rock-salt ZnO; DFT (PBEsol); bulk modulus B: 187 GPa; vs experiment: bulk modulus = 202.5 GPa (powder, 300 K, high-pressure X-ray diffraction)
fluorite-type SnO2 (Fm-3m); DFT (PBEsol) (remark: doubtful: the gap is so narrow that the bands may be crossed or inverted); calculated min. direct gap: 1.463 eV; vs experiment: SnO2 (rutile, P42/mnm): band gap = 3.7 eV
ZrAl (P4/mmm); PET-OMAD-S (machine-learned potential); V/N: 18.8 A^3/atom
ZrNb2CN2 (I4/mmm); DFT (PBEsol); lowest q = 0 optical phonon frequency ν_opt (minus sign if imaginary): 135.9 1/cm
rock-salt BaSe (Fm-3m), at 3 GPa; DFT (PBEsol) (remark: without LO-TO splitting); highest Γ-point phonon frequency: 122 1/cm; vs experiment: BaSe (Fm-3m) at ambient pressure: highest zone-centre phonon = 100 cm⁻¹ (infrared reflection TO mode)
antifluorite Na2Se, ε_biax = +3% in the (001) plane, all other strains zero; PBE+D3(BJ); E_strained − E_unstrained: 8.540 meV per atom; ⟨σ∥⟩ (tension positive): 1.677 GPa
ZrWC2 (P-6m2); PET-OMat-S (machine-learned potential); G_VRH: 136.2 GPa; polycrystalline Young's modulus (Hill): 349.4 GPa; C11: 475.2 GPa; C12: 160.7 GPa; C13: 168.6 GPa; C33: 457.9 GPa
Rb3KCl4 (Pm-3m); PET-OMAD-S (machine-learned potential); G_VRH: 8.70 GPa; polycrystalline Young's modulus (Hill): 22.25 GPa; max. Γ phonon freq. (computed cell): 128.8 1/cm; mixing enthalpy with respect to Fm-3m KCl and Fm-3m RbCl: 5.864 meV per atom; Voigt-Reuss-Hill Poisson ratio ν_VRH: 0.278; polycrystalline P-wave velocity: 3.256 km/s; vs experiment: K0.25Rb0.75Cl (alloy, rock salt, Fm-3m): shear modulus = 7.92 GPa (300 K, Hill average from single-crystal stiffnesses, resonance), Poisson's ratio = 0.293 (300 K, Hill average from single-crystal stiffnesses, resonance), longitudinal speed of sound = 3.203 km/s (300 K, Hill average from single-crystal stiffnesses, resonance)
ordered AlSb0.25As0.75 (I-42m); PET-OMAD-S (machine-learned potential); bulk modulus B: 62 GPa
ordered Sc0.5Ga0.5N (R-3m); DFT (PBEsol); bulk modulus B: 219 GPa
YGa2 (P6/mmm), -2.25% biaxial strain in the (11-20) plane; r2SCAN meta-GGA (remark: doubtful: the average over energy may be far from the value at the Fermi level itself, and can even change the other way); electronic density of states near the Fermi level (within about 0.2 eV): 0.383 states/eV per atom
antifluorite Li2Te (Fm-3m), -1.2% uniaxial strain along [111]; DFT (PBEsol); V/N: 22.2 A^3/atom; vs experiment: unstrained Li2Te (Fm-3m): volume = 22.93 Å³/atom (diffraction)
ZnSe; DFT (PBEsol) (remark: without LO-TO splitting); highest Γ-point phonon frequency: 210 1/cm; vs experiment: highest zone-centre phonon = 207 cm⁻¹ (zincblende, Raman scattering)
LaNi2P2 (I4/mmm); DFT (PBEsol); ΔEf: -1.08 eV atom⁻¹
YScGaN3 (P3m1), fixed YScInN3 cell; B3LYP; calculated E_gap: 2.45 eV
gamma-TiAl (P4/mmm); r2SCAN meta-GGA; resistivity ρ at 300 K: 17.1 μΩ·cm; vs experiment: TiAl (phase not stated): resistivity = 48.5 μΩ cm (fused sample)
GaAs, (001)-plane biaxial strain: -3%; PBEsol on HSE06 bands + SOC; electron mobility (directional average, 300 K): 7308 cm² V⁻¹ s⁻¹; mean μe in the strained plane at 300 K: 7504 cm² V⁻¹ s⁻¹; out-of-plane component of the electron mobility μn under in-plane strain (300 K): 6916 cm² V⁻¹ s⁻¹; isotropically averaged hole mobility (T = 300 K): 1073 cm² V⁻¹ s⁻¹; hole mobility at 300 K averaged over directions in the strained plane: 1260 cm² V⁻¹ s⁻¹; mobility of holes along the normal to the strained plane at T = 300 K: 700.8 cm² V⁻¹ s⁻¹; vs experiment: unstrained GaAs (F-43m): electron mobility = 8800 cm²/(V s) (low-field); unstrained GaAs (zincblende, F-43m): hole mobility = 400 cm²/(V s) (300 K, pure)
hcp Zn (P63/mmc), pressurized to 10 GPa; DFT (PBEsol); calculated E_gap: 0.00 eV; vs experiment: Zn (P63/mmc) at ambient pressure: band gap = 0 eV (a metal, no gap)
rock-salt LiCl, pressurized to 6 GPa; DFT (PBEsol); hole conductivity effective mass (directional harmonic mean): 1.129 mₑ
InAlO3 (R3m), -1% biaxial strain in the (0001) plane; DFT (PBEsol); E_strained − E_unstrained: 2.708 meV per atom; ⟨σ∥⟩ (tension positive): -3.710 GPa
Mg2ZnO3 (I4/mmm), (001)-plane biaxial strain: +1.5%; PET-OMat-S (machine-learned potential); E_strained − E_unstrained: 3.322 meV per atom; ⟨σ∥⟩ (tension positive): 3.470 GPa
LuAuGe (P63mc), (0001)-plane biaxial strain: +4.5%; DFT (PBEsol); ε⊥ (normal to the (0001) plane): -2.959 %
ordered Zr0.25Ti0.75N (Pm-3m); r2SCAN meta-GGA; resistivity ρ at 300 K: 23.1 μΩ·cm
W (Im-3m), -2% biaxial strain in the (001) plane; DFT (PBEsol); density ρ: 19.95 g/cc; mean nearest-neighbor separation: 2.709 angstrom; distance from tungsten to the closest atom in its first coordination shell: 2.709 angstrom; longest W–neighbour distance in the first coordination sphere: 2.709 angstrom; ε⊥ (normal to the (001) plane): 1.628 %; vs experiment: unstrained W (bcc, Im-3m): density = 19.3 g/cm³ (wire)
TaSiC2 (P3m1); DFT (PBEsol) (remark: without LO-TO splitting); highest Γ-point phonon frequency: 819 1/cm
LiAlSi (F-43m); DFT-LDA; V/N: 16.6 A^3/atom; vs experiment: volume = 17.38 Å³/atom (diffraction)
In2GaPSb2 (I-4m2); DFT (PBEsol); lattice constant a: 4.357 angstrom; lattice parameter c: 18.57 angstrom; density ρ: 5.407 g/cc; mean nearest-neighbor separation: 2.620 angstrom
TiTaC2 (P4/mmm); PET-OMAD-S (machine-learned potential); V/N: 10.4 A^3/atom
Ca3CdHg2 (P-3m1); PET-OMAD-S (machine-learned potential); G_VRH: 20.84 GPa; polycrystalline Young's modulus (Hill): 52.87 GPa; max. Γ phonon freq. (computed cell): 172.3 1/cm; mixing enthalpy with respect to Pm-3m CaHg and Pm-3m CaCd: 0.180 meV per atom; Voigt-Reuss-Hill Poisson ratio ν_VRH: 0.268; polycrystalline P-wave velocity: 3.124 km/s
RuO2 (P42/mnm), pressurized to 3 GPa; DFT (PBEsol); out-of-plane (c-axis) ρλ product: 11.24 10⁻¹⁶ Ω m²
D022 TaNi3 (I4/mmm); r2SCAN meta-GGA; bulk modulus B: 243 GPa
RhAl (P63/mmc); DFT-LDA; electronic density of states near the Fermi level (within about 0.2 eV): 0.644 states/eV per atom